First-principles data

Calculations on Cd substituting for Ga (site 3 of 4) in Ga2AlP3 (P3m1) (1 in 12) with LDA yield a calculated maximum gap around the Fermi energy of 1.154 eV and a calculated ε(lowest unoccupied) − ε(highest occupied) of 0.000 eV.

With HSE03, we obtain for boron incorporated on the carbon sublattice (BC) in minrecordite CaZnC₂O₆ (1 in 8) a calculated maximum gap around the Fermi energy of 5.085 eV, a calculated ε(lowest unoccupied) − ε(highest occupied) of 0.799 eV, a net spin magnetic moment per cell of 1 Bohr magnetons and a maximum local spin moment of 0.203 Bohr magnetons.

With HSEsol, we obtain for a neutral tellurium monovacancy (VTe) in ordered ZnS₀.₆Te₀.₄ (C2) (40-atom cell) a calculated maximum gap around the Fermi energy of 2.556 eV and a calculated ε(lowest unoccupied) − ε(highest occupied) of 2.556 eV.

Calculations on Zn substituting for Cu in Cu2AlGaO4 (P-3m1) (1 in 8) with PBE yield a calculated maximum gap around the Fermi energy of 0.711 eV and a calculated ε(lowest unoccupied) − ε(highest occupied) of 0.000 eV. As measured, undoped CuAl0.5Ga0.5O2 (alloy, R-3m) has a band gap of 2.84 eV (optical absorption).

With HSE06, we obtain for gallium incorporated on the tin sublattice (GaSn) in ZrSnSe₄ (P3̄m1) (1 in 4) a calculated maximum gap around the Fermi energy of 0.722 eV and a calculated ε(lowest unoccupied) − ε(highest occupied) of 0.000 eV.

Calculations on a neutral germanium monovacancy (VGe) (site 3 of 3) in a sheet of germanium phosphide (GeP) (36-atom cell) with HSE06 (remark: doubtful) yield a calculated maximum gap around the Fermi energy of 0.617 eV.

With PBE, we obtain for ordered SrZr₀.₅Ti₀.₅O₃ (I4/m) a calculated maximum gap around the Fermi energy of 2.717 eV and a calculated ε(lowest unoccupied) − ε(highest occupied) of 2.717 eV.

Calculations on a neutral cadmium-on-zinc antisite (CdZn) (site 2 of 2) in MgCd₂Zn₃O₆ (C222) (24-atom cell) with HSEsol yield a calculated maximum gap around the Fermi energy of 1.871 eV and a calculated ε(lowest unoccupied) − ε(highest occupied) of 1.871 eV.

With r2SCAN+rVV10, we obtain for tin incorporated on the scandium sublattice (SnSc) in Ge₂Sc₂Te₅ (P3̄m1) (1 in 8) a calculated maximum gap around the Fermi energy of 0.808 eV and a calculated ε(lowest unoccupied) − ε(highest occupied) of 0.000 eV.

Calculations on a neutral tungsten-on-molybdenum antisite (WMo) in ordered W₀.₅Mo₀.₅STe (P3m1) (24-atom cell) with LDA yield a calculated maximum gap around the Fermi energy of 0.405 eV and a calculated ε(lowest unoccupied) − ε(highest occupied) of 0.405 eV.

With HSE06@PBE, we obtain for silicon incorporated on the germanium sublattice (SiGe) (site 1 of 2) in YGe₂NbO₈ (I4̄) (1 in 4) a calculated maximum gap around the Fermi energy of 4.766 eV and a calculated ε(lowest unoccupied) − ε(highest occupied) of 4.766 eV.

With PBE, we obtain for a neutral aluminum-on-gallium antisite (AlGa) in GaAl₂P₂As (Imm2) (30-atom cell) a calculated maximum gap around the Fermi energy of 1.451 eV and a calculated ε(lowest unoccupied) − ε(highest occupied) of 1.451 eV.

With rSCAN, we obtain for AlB₂N₃ (Cm) a calculated maximum gap around the Fermi energy of 3.310 eV and a calculated ε(lowest unoccupied) − ε(highest occupied) of 3.310 eV.

With HSE06@PBE, we obtain for a neutral selenium monovacancy (VSe) in ordered Mg₀.₅Hg₀.₅Se₀.₅Te₀.₅ (R3m) (28-atom cell) a calculated maximum gap around the Fermi energy of 1.445 eV and a calculated ε(lowest unoccupied) − ε(highest occupied) of 1.445 eV.

Calculations on carbon incorporated on the phosphorus sublattice (CP) in B₂PN (P4̄m2) (1 in 8) with PBE yield a calculated maximum gap around the Fermi energy of 0.621 eV and a calculated ε(lowest unoccupied) − ε(highest occupied) of 0.000 eV.

Calculations on iron incorporated on the silicon sublattice (FeSi) in Al₂GeSiO₇ (Cm) (1 in 4) with PBEsol (remark: doubtful) yield a calculated maximum gap around the Fermi energy of 0.618 eV.

Calculations on a neutral copper monovacancy (VCu) in ScCu₂GaO₄ (P3̄m1) (32-atom cell) with PBE yield a calculated maximum gap around the Fermi energy of 1.188 eV and a calculated ε(lowest unoccupied) − ε(highest occupied) of 0.000 eV.

With r2SCAN0+D4, we obtain for ordered Mg₀.₂₅Cd₀.₂₅Zn₀.₅O (Amm2) a calculated maximum gap around the Fermi energy of 3.205 eV and a calculated ε(lowest unoccupied) − ε(highest occupied) of 3.205 eV.

With HSE06@PBE, we obtain for InGa2P3 (I-4m2) a calculated maximum gap around the Fermi energy of 2.003 eV and a calculated ε(lowest unoccupied) − ε(highest occupied) of 2.003 eV.

Calculations on In₂GaAl₃N₆ (P3m1) with LDA yield a calculated maximum gap around the Fermi energy of 1.874 eV and a calculated ε(lowest unoccupied) − ε(highest occupied) of 1.874 eV.

With PBEsol, we obtain for a neutral Al vacancy in GaAlAsSb (P3m1) (under -2% of biaxial strain in the (0001) plane (on the ordered crystal's own axes), 36-atom cell) a calculated maximum gap around the Fermi energy of 0.298 eV and a calculated ε(lowest unoccupied) − ε(highest occupied) of 0.000 eV.

Calculations on In2Al2AsSb3 (Pm) with HSE06 yield a calculated maximum gap around the Fermi energy of 0.960 eV and a calculated ε(lowest unoccupied) − ε(highest occupied) of 0.960 eV.

With mBJ, we obtain for ordered In₀.₅Ga₀.₂₅Al₀.₂₅N (I4̄) a calculated maximum gap around the Fermi energy of 1.975 eV and a calculated ε(lowest unoccupied) − ε(highest occupied) of 1.975 eV.

Calculations on a neutral sulfur monovacancy (VS) (next to 3 Zr) in ZrSnS₄ (P3̄m1) (24-atom cell) with PBEsol (remark: doubtful: the moment doesn't fit the electron count, so bands are partly filled on this k-mesh) yield a calculated maximum gap around the Fermi energy of 0.768 eV and a calculated ε(lowest unoccupied) − ε(highest occupied) of 0.000 eV.